Calculated properties

r²SCAN gives PuCdO4 (No. 12) an atomic volume of 12.4 Å3/atom.

r²SCAN gives Ni3Rh2 (R-3m) an atomic volume of 12.2 Å3/atom.

PBEsol gives TaZrSi (No. 139) an atomic volume of 17.7 Å3/atom.

r²SCAN predicts that Tm2BaO4 (No. 63) has an atomic volume of 15.1 Å3/atom.

HSE06 gives ZnCu2SiSeS3 (No. 8) an atomic volume of 19.0 Å3/atom.

r²SCAN+U gives γ-WFe2O6 an atomic volume of 10.6 Å3/atom. Experiment gives it a volume of 10.59 Å³/atom (diffraction).

HSE06 predicts that tetragonal strontium tungstate has an atomic volume of 14.8 Å3/atom.

r²SCAN gives Al17O21N3 (No. 1) an atomic volume of 9.2 Å3/atom.